At the r2SCAN with spin–orbit coupling level, (NH₄)₂TiF₅ in Pnma, orthorhombic shows a total spin magnetisation (μ₀M_spin) of 0.09 T.
At the r2SCAN with spin–orbit coupling level, antiperovskite Ni₃CuN shows a total spin magnetisation (μ₀M_spin) of 0.26 T.
At the r2SCAN with spin–orbit coupling level, CrFe₅ in Cmmm, orthorhombic shows a total spin magnetisation (μ₀M_spin) of 1.71 T.
According to r2SCAN with spin–orbit coupling, CuMn₄InSe₈ in F-43m, cubic has a total spin magnetisation (μ₀M_spin) of 0.60 T.
At the r2SCAN with spin–orbit coupling level, Fe3Co2Ni3 in Immm shows a total spin magnetisation (μ₀M_spin) of 1.88 T.
At the r2SCAN with spin–orbit coupling level, MgHfCo₄ in F-43m, cubic shows a total spin magnetisation (μ₀M_spin) of 0.78 T.
According to r2SCAN with spin–orbit coupling, spinel ZnCr₂Se₄ has a total spin magnetisation (μ₀M_spin) of 0.48 T. In experiments on it, the saturation moment per atom is 0.8571 μB (spinel, 2 K, magnetisation).
According to r2SCAN with spin–orbit coupling, CrMn₂Co in P4/mmm, tetragonal has a total spin magnetisation (μ₀M_spin) of 1.16 T.
At the r2SCAN with spin–orbit coupling level, Ti4V3Fe5 in Amm2 shows a total spin magnetisation (μ₀M_spin) of 0.33 T.
According to r2SCAN with spin–orbit coupling, CaMnCuAs₂ in I-4m2, tetragonal has a total spin magnetisation (μ₀M_spin) of 0.49 T.
At the r2SCAN with spin–orbit coupling level, NbCo₇ in Fm-3m, cubic shows a total spin magnetisation (μ₀M_spin) of 1.22 T.
At the r2SCAN with spin–orbit coupling level, Co2NbSn in Fm-3m shows a total spin magnetisation (μ₀M_spin) of 0.60 T. In experiments on Co2NbSn (Fm-3m), the saturation moment per atom is 0.13 μB (L2_1).
At the r2SCAN with spin–orbit coupling level, YFe₂Al₃ in Cmcm, orthorhombic shows a total spin magnetisation (μ₀M_spin) of 0.43 T.
According to r2SCAN with spin–orbit coupling, MnNi15Al4 in P4/mmm has a total spin magnetisation (μ₀M_spin) of 0.48 T.
According to r2SCAN with spin–orbit coupling, NiRh₇ in Fm-3m, cubic has a total spin magnetisation (μ₀M_spin) of 0.36 T.
According to r2SCAN with spin–orbit coupling, GdYV₂O₈ in I-4m2, tetragonal has a total spin magnetisation (μ₀M_spin) of 0.50 T.
At the r2SCAN with spin–orbit coupling level, Y₂Fe₃Rh in P6₃/mmc, hexagonal shows a total spin magnetisation (μ₀M_spin) of 0.77 T.
According to r2SCAN with spin–orbit coupling, HfTiCoRh in F-43m, cubic has a total spin magnetisation (μ₀M_spin) of 0.33 T.
According to r2SCAN with spin–orbit coupling, pentlandite Co₈FeS₈ has a total spin magnetisation (μ₀M_spin) of 0.05 T.
According to r2SCAN with spin–orbit coupling, GaCr4S8 in F-43m has a total spin magnetisation (μ₀M_spin) of 0.53 T.
At the r2SCAN with spin–orbit coupling level, ScCoNiSn in F-43m, cubic shows a total spin magnetisation (μ₀M_spin) of 0.38 T.
At the r2SCAN with spin–orbit coupling level, CrAsSe in P2₁3, cubic shows a total spin magnetisation (μ₀M_spin) of 0.61 T.
According to r2SCAN with spin–orbit coupling, VCr₂Fe in F-43m, cubic has a total spin magnetisation (μ₀M_spin) of 0.20 T.
At the r2SCAN with spin–orbit coupling level, Sc₁₂Fe₆Sb in Im-3, cubic shows a total spin magnetisation (μ₀M_spin) of 0.23 T.
According to r2SCAN with spin–orbit coupling, elpasolite-type (NH₄)₂NaCrF₆ has a total spin magnetisation (μ₀M_spin) of 0.23 T.
At the r2SCAN with spin–orbit coupling level, antiperovskite Co₃CuN shows a total spin magnetisation (μ₀M_spin) of 1.11 T.
At the r2SCAN with spin–orbit coupling level, Sc6CrSb2 in P-62m shows a total spin magnetisation (μ₀M_spin) of 0.06 T.
According to r2SCAN with spin–orbit coupling, CrPTe in P213 has a total spin magnetisation (μ₀M_spin) of 0.57 T.
According to r2SCAN with spin–orbit coupling, Fe₃NiSi in P2₁3, cubic has a total spin magnetisation (μ₀M_spin) of 1.74 T.
According to r2SCAN with spin–orbit coupling, L12 Fe₃Ga has a total spin magnetisation (μ₀M_spin) of 1.75 T.
According to r2SCAN with spin–orbit coupling, FeCoZn in I4mm has a total spin magnetisation (μ₀M_spin) of 1.46 T.
According to r2SCAN with spin–orbit coupling, MgVFe₄ in F-43m, cubic has a total spin magnetisation (μ₀M_spin) of 1.02 T.